HSE06 hybrid DFT predicts that Mg4GeSe5 (space group I4/m) (remark: doubtful: the cell's symmetry or starting geometry may have kept it from a lower structure) has a theoretical lowest direct bandgap of 1.734 eV.
DFT (PBEsol) gives Al4BP5 (space group R3m) a theoretical lowest direct bandgap of 1.068 eV.
PBE0 predicts that tetragonal ordered Cd0.25Zn0.75O (space group P-4m2) (constrained to the MgZn3O4 lattice) has a theoretical lowest direct bandgap of 2.586 eV. Experiment gives Cd0.25Zn0.75O (alloy, P63mc) a band gap of 2.46 eV (film, near-band-edge luminescence).
vdW-DF-cx gives zircon-type LuVO4 (space group I41/amd) (-1.2% uniaxial strain along [001]) a theoretical lowest direct bandgap of 2.956 eV. In experiments on unstrained LuVO4 (I41/amd), the band gap is 3.79 eV (normal-incidence reflectance maximum).
DFT (PBEsol) predicts that rhombohedral ordered Cd0.75Hg0.25S0.5Se0.5 (space group R3m) has a theoretical lowest direct bandgap of 0.159 eV.
HSE06 hybrid DFT gives CsKLi2O2 (space group Cm) (on the lattice of CsKIn2O2) a theoretical lowest direct bandgap of 2.228 eV.
HSE06+D3 gives monoclinic InSeI (space group C2/m) a theoretical lowest direct bandgap of 2.244 eV.
revPBE0 gives cubic ordered Rb0.5K0.5F (space group Fm-3m) a theoretical lowest direct bandgap of 8.887 eV.
DFT (PBEsol) predicts that monoclinic InGaBAlP4 (space group Pm) (ε = -3.6% along [001], all other strain components zero) has a theoretical lowest direct bandgap of 0.547 eV.
DFT (PBEsol) predicts that tetragonal MgBaAsBr (space group P4/nmm) (under biaxial strain of +2% in the (110) plane, other dimensions fixed) has a theoretical lowest direct bandgap of 1.317 eV.
HSE06+D3(BJ) gives monoclinic Y2H2SeS3 (space group Pm) (ε_[010] = +0.75%, uniaxial) a theoretical lowest direct bandgap of 3.161 eV, a strain energy of 0.290 meV/atom and a uniaxial stress (tension positive) of 0.589 GPa.
HSE06 hybrid DFT gives SnSi2 (space group C2/m) a theoretical lowest direct bandgap of 1.151 eV.
Hartree-Fock gives rhombohedral ordered Hg0.2Zn0.8Se0.4Te0.6 (space group R3m) (ε_[11-20] = -1.2%, uniaxial) a theoretical lowest direct bandgap of 6.087 eV.
DD-RSH-CAM predicts that MgO (space group P63/m) has a theoretical lowest direct bandgap of 7.380 eV. In experiments on MgO (rock-salt, Fm-3m), the band gap is 7.8 eV (approximate).
r2SCAN meta-GGA gives rhombohedral Cd2YSbO6 (space group R3) a theoretical lowest direct bandgap of 2.506 eV.
DD-PBE0+SOC gives triclinic VRbOBr3Cl (space group P1) a theoretical lowest direct bandgap of 2.733 eV.
HSE06 hybrid DFT gives trigonal Cu2Mg2Ca3P4 (space group P-3m1) a theoretical lowest direct bandgap of 2.037 eV, a hole conductivity effective mass (directional harmonic mean) of 0.228 mₑ, a polycrystalline shear modulus in the Voigt-Reuss-Hill approximation of 49.33 GPa, an E_Hill of 119.2 GPa, an elastic tensor component C11 of 154.0 GPa and an elastic tensor component C12 of 44.18 GPa.
LC-ωPBE predicts that Pb4SeTe3 (space group P4/mmm) (+3% biaxial strain in the (110) plane) has a theoretical lowest direct bandgap of 4.761 eV.
revTPSS predicts that rhombohedral ordered Mg0.5Zn0.5Se (space group R3m) (pressurized to 1.5 GPa) has a theoretical lowest direct bandgap of 1.956 eV.
HSE06+D3(BJ) predicts that triclinic ordered ZrS2Br1.5Cl0.5 (space group P1) has a theoretical lowest direct bandgap of 2.348 eV, a hole conductivity effective mass (directional harmonic mean) of 1.536 mₑ, a polycrystalline shear modulus in the Voigt-Reuss-Hill approximation of 15.46 GPa, an E_Hill of 38.75 GPa and a ν_H of 0.253.
DD-PBE0 predicts that cubic SrNaAs (space group F-43m) has a theoretical lowest direct bandgap of 2.239 eV.
HSE06 hybrid DFT predicts that MoSnO4 (space group P213) (+3% biaxial strain in the (001) plane) has a theoretical lowest direct bandgap of 4.002 eV.
DFT (PBEsol) predicts that trigonal Ga3PAs2 (space group P3m1) has a theoretical lowest direct bandgap of 0.769 eV.
DFT-LDA predicts that monoclinic ordered ZnSiP0.5As1.5 (space group C2) ((001) plane strained biaxially by +3%) has a theoretical lowest direct bandgap of 0.975 eV.